Computed values

Crystal	Space group	Functional	Result	measured
thallium bismuth molybdenum oxide (TlBiMo₂O₈)	I222	r2SCAN	DOS effective mass of electrons m_de 4.01 m_0; minimum directional electron effective mass 0.41 m_0; energy separation to the next conduction band at the CBM 0.53 eV; density of states effective mass of holes m_dh 2.06 m_0; effective hole mass m_h* along the direction of smallest mass 0.46 m_0; vertical energy spacing from the valence band edge to the next band below 0.42 eV	-
strontium nickel germanide (Sr₇NiGe)	P6̄m2	r2SCAN	maximum magnetic moment on an individual atom 0.16 Bohr magnetons; μ_0M 0.03 T; magnitude of the spin polarization at the Fermi level 21 %	-
LiReOs₄Ir₂ intermetallic	P6̄m2	r2SCAN	magnetic moment per atom 0.00 Bohr magnetons per atom	-
MgOsIr₂ intermetallic	Imm2	r²SCAN with spin-orbit coupling	average spin splitting at the Fermi level (r2SCAN) 134 meV	-
Na2PdSn3	P4/mmm	r²SCAN+rVV10	width of the spectral range with hyperbolic behavior 0.31 eV; metric chroma (C*) 1; lightness L* 81; a* 1; color coordinate b* -1; minimum principal-axis plasma energy ħω_p,min 2.43 eV	-
NiPdBe₂ intermetallic	Fm3̄m	r2SCAN	calculated density 7.65 g/cm³; formation energy with respect to competing phases 41 meV atom⁻¹; cohesive energy per atom 4.57 eV/atom; N(E_F) 0.50 per eV per atom	-
GaAlGe₂Te₂	R3m	HSE06	calculated lowest direct bandgap 1.26 eV; calculated density 4.64 g/cm³; formation energy with respect to competing phases 0 meV atom⁻¹	-
Cu2ZnSiS4	Pmn21	HSE06	calculated lowest direct bandgap 2.67 eV	smallest direct gap 3.32 eV (wurtz-stannite, 300 K)
rock-salt TaC	Fm3̄m	r2SCAN	volume 11.1 Å3/atom	volume 11.04 Å³/atom (diffraction)
NaReO4	I41/a	r2SCAN	calculated E_gap 4.06 eV	-
osmium selenide (OsSe₂)	Pnnm	r2SCAN	formation energy per atom -0.26 eV/atom	OsSe2 (cubic, Pa-3): formation enthalpy -120.1 kJ/mol (298 K)
YZn₂ intermetallic	Imma	r2SCAN	volume 19.7 Å3/atom	-